Calculated properties

Calculations on HfZrTi2Ge2Si6 (C2) with rev-vdW-DF2 (remark: doubtful: it includes the strain energy of another functional's geometry) yield a heat of formation of -0.5 eV per atom.
Calculations on tetragonal ordered In0.4Al0.6P (I-4m2, No. 119) with DFT (PBEsol) yield a heat of formation of -0.4 eV per atom.
Calculations on orthorhombic ordered Hf0.5Ti0.5Nb4 (Cmmm, No. 65) with PET-MAD-S 1.6 (machine-learned potential) yield a heat of formation of 0.0 eV per atom.
With HSE06 hybrid DFT, we obtain for CdHg2MgSSe3 (Pm) a heat of formation of -0.7 eV per atom.
Calculations on monoclinic Br4HgSnTl2 (C2/m, No. 12) with SCAN+rVV10 (remark: doubtful: it includes the strain energy of another functional's geometry) yield a heat of formation of -0.9 eV per atom.
With r2SCAN meta-GGA, we obtain for ZrMoS4 (Pmmn) (remark: doubtful: it includes the strain energy of another functional's geometry) a heat of formation of -1.2 eV per atom.
With MACE-MPA-0 (machine-learned potential), we obtain for TaSi (Cmcm) a heat of formation of -0.4 eV per atom.
With MACE-MPA-0 (machine-learned potential), we obtain for tetragonal ordered Tl2Sb0.5As0.5Bi (I-4, No. 82) a heat of formation of 0.2 eV per atom.
With TPSS, we obtain for elpasolite Cs2KScCl6 (Fm-3m) a heat of formation of -2.2 eV per atom.
Calculations on BaSrIrGa (R3m) with DFT-LDA yield a heat of formation of -0.4 eV per atom.
Calculations on trigonal C4MoSiW2 (P3m1, No. 156) with r2SCAN meta-GGA yield a heat of formation of 0.3 eV per atom.
Calculations on orthorhombic N2TaV (Cmc2_1, No. 36) with DFT (PBEsol) yield a heat of formation of -1.3 eV per atom.
Calculations on hexagonal BaCu3Pd2 (P6/mmm, No. 191) with DFT (PBEsol) yield a heat of formation of -0.2 eV per atom.
With BEEF-vdW, we obtain for tetragonal MoSiV2 (P4_2/mmc, No. 131) (remark: doubtful: it includes the strain energy of another functional's geometry) a heat of formation of -0.4 eV per atom.
With r2SCAN+SOC, we obtain for tetragonal HfMgSc2 (P4/mmm, No. 123) a heat of formation of 0.0 eV per atom.
Calculations on orthorhombic ordered BaScAs0.5P0.5 (Imma, No. 74) with MACE-MPA-0 (machine-learned potential) yield a heat of formation of -1.0 eV per atom.
With r2SCAN+rVV10, we obtain for monoclinic ordered Hf0.5Ti0.5MoSi2 (Pm, No. 6) (remark: doubtful: it includes the strain energy of another functional's geometry) a heat of formation of -0.5 eV per atom.
With r2SCAN meta-GGA, we obtain for MgCdHg3O5 (P1) a heat of formation of -0.9 eV per atom.
With PET-OMAD-S (machine-learned potential), we obtain for Cd4Hg2STe5 (P3m1) a heat of formation of -0.3 eV per atom.
With PET-MAD-S 1.6 (machine-learned potential), we obtain for LiMgPtAs (F-43m) a heat of formation of -0.6 eV per atom.
Calculations on PtCu2Al (P4/mmm) with MS2 yield a heat of formation of -0.5 eV per atom.
With OFR2, we obtain for cubic Co3Mo (Pm-3m, No. 221) a heat of formation of 0.0 eV per atom. Measurements on Co3Mo (P63/mmc) find a formation enthalpy of -21.2 kJ/mol (298 K, solid-electrolyte emf data).
With DFT (PBEsol), we obtain for rhombohedral Ag2CaCl6Ge (R3, No. 146) a heat of formation of -1.1 eV per atom.
Calculations on TaRhAgCu (F-43m) with DFT (PBEsol) yield a heat of formation of 0.1 eV per atom.
Calculations on orthorhombic B5N3Sb2 (Imm2, No. 44) with PBEsol+SOC yield a heat of formation of -0.1 eV per atom.
Calculations on tetragonal MoNi2Ti3 (P4/mmm, No. 123) with DFT (PBEsol) yield a heat of formation of -0.3 eV per atom.
With r2SCAN+rVV10, we obtain for rhombohedral Br6Na2Ru (R-3, No. 148) a heat of formation of -1.2 eV per atom.
Calculations on SrCuZnGa (R3m) with r2SCAN+rVV10 (remark: doubtful: it includes the strain energy of another functional's geometry) yield a heat of formation of -0.3 eV per atom.
Calculations on trigonal Sr3As2 (tristrontium diarsenide) (P-3m1, No. 164) with PET-MAD-S 1.6 (machine-learned potential) (remark: doubtful: it relaxed to a cell whose proportions differ from the given one's by over 8%) yield a heat of formation of -1.3 eV per atom. Experimentally, Sr3As2 (phase not stated) has a formation enthalpy of -147.3 kcal/mol (298 K).
With AM05, we obtain for trigonal AlAs4Sb3 (P3m1, No. 156) a heat of formation of 0.1 eV per atom.
Calculations on monoclinic ordered PbSnTe0.5SSe0.5 (Cm, No. 8) with r2SCAN meta-GGA yield a heat of formation of -0.5 eV per atom.
With BEEF-vdW, we obtain for NiPt3Al8 (Pm-3m) a heat of formation of -0.7 eV per atom.